monoclinic NiPdGeSi (Pm, #6), periodic 1/1 multilayer by DFT-PBE => density 7.640 g/cm³, mean distance to the nearest neighbour 2.381 Å, lattice constant a 5.549 Å, lattice constant b 3.457 Å, lattice constant c 6.024 Å, β of the conventional cell 90.41 °
AgCuNiIn (P4/mmm), 1 + 1 superlattice by DFT-PBEsol (remark: doubtful: it includes the strain energy of another functional's geometry) => formation energy 0.02 eV per atom
cubic ZrPtGe (F-43m, #216) by PET-OMat-S (machine-learned potential) => volume 19.9 Å³ per atom; vs expt.: ZrPtGe (Pnma): volume = 16.91 Å³/atom (295 K, diffraction)
BiSbSe3, ultrathin sheet by PBE+D3(BJ) => lattice constant a 4.059 Å, mean distance to the nearest neighbour 2.857 Å, height between the outermost atoms 6.972 Å
GeSb2S4, ultrathin sheet by DFT (LDA) (remark: doubtful: it includes the strain energy of another functional's geometry) => formation energy -0.27 eV per atom
ZnIn2S4 (ZIS), ultrathin sheet, two stacked monolayers, same orientation, sulfur above deeper-lying sulfur by PBE+D3(BJ) (remark: doubtful) => density of states within about 0.2 eV of the Fermi level 0.109 states/eV per atom
InTe, sheet, two layers, turned 180°, Te over In by HSE06@PBE => electron affinity 3.85 eV
MgSnO3 (R3m) by DFT-PBE (remark: doubtful: it includes the strain energy of another functional's geometry) => formation energy -1.88 eV per atom
trigonal ordered Cd0.25Hg0.25Zn0.5Se (P3m1, #156), periodic 2/2 multilayer by DFT-PBE => density 5.871 g/cm³, mean distance to the nearest neighbour 2.543 Å, lattice constant a 4.218 Å, lattice constant c 27.89 Å, mean distance from Hg to its 4 nearest neighbours 2.672 Å, mean distance from Cd to its 4 nearest neighbours 2.652 Å
tetragonal Ti2FeNiSn2 (P-4m2, #115), periodic 1/1 multilayer by DFT (LDA) => magnetic moment 0.26 μB per atom
Li2TaNbO6 (R3), 2 + 2 superlattice by DFT-PBE => density 5.874 g/cm³, mean distance to the nearest neighbour 1.940 Å, lattice constant a 5.189 Å, lattice constant c 27.92 Å, mean distance from Nb to its 3 nearest neighbours 1.901 Å, mean distance from Ta to its 3 nearest neighbours 1.913 Å
tetragonal BaAl4 (I4/mmm, #139) by PET-OMAD-S (machine-learned potential) => volume 22.9 Å³ per atom
tetragonal ZrNbCN (P4/mmm, #123), periodic 1/1 multilayer by PET-OMat-S (machine-learned potential) => formation energy -1.12 eV per atom
PtTe2 (platinum ditelluride), ultrathin sheet by DFT (LDA) => ionization energy 4.95 eV
SnSiO4 (Pmn21) by DFT-PBEsol => volume 9.9 Å³ per atom
Ge2Sb2S5, ultrathin sheet, parallel bilayer, S-on-Sb stacking by rev-vdW-DF2 => binding energy of the two layers 0.286 J/m²
ZrSnSe4 (C2/m) by r²SCAN+D3(BJ) => density 5.569 g/cm³, mean distance to the nearest neighbour 2.691 Å, lattice constant a 13.91 Å, lattice constant b 3.795 Å, lattice constant c 6.683 Å, β of the conventional cell 117.3 °
TaNbW2S4Se4 (Pm), 1 + 1 superlattice by rev-vdW-DF2 (remark: doubtful: it includes the strain energy of another functional's geometry) => formation energy -0.88 eV per atom
WSeTe, ultrathin sheet, 2L, θ = 180°, Te atop Se by PW91 (remark: doubtful) => electron affinity 4.40 eV
Y2AlN3 (P-3m1) by DFT-PBE => lattice constant a 3.316 Å, lattice constant c 7.977 Å, density 5.396 g/cm³, mean distance to the nearest neighbour 2.303 Å, mean distance from Al to its 6 nearest neighbours 2.217 Å
rock-salt ZrN (Fm-3m) by vdW-DF-cx => density of states within about 0.4 eV of the Fermi level 0.328 states/eV per atom
tetragonal NbW (P4/nmm, #129), periodic 4/4 multilayer by r²SCAN+D3(BJ)-ATM => density of states within about 0.4 eV of the Fermi level 0.640 states/eV per atom
tetragonal ordered Hf0.5Zr0.5Ge0.5Si0.5O4 (I-4, #82), periodic 1/1 multilayer by rSCAN (remark: doubtful: it includes the strain energy of another functional's geometry) => formation energy -3.16 eV per atom
rhombohedral ordered Hf1.5Zr1.5CN (R-3, #148), periodic 2/2 multilayer by PET-OMat-S (machine-learned potential) => elastic constant C44 102.3 GPa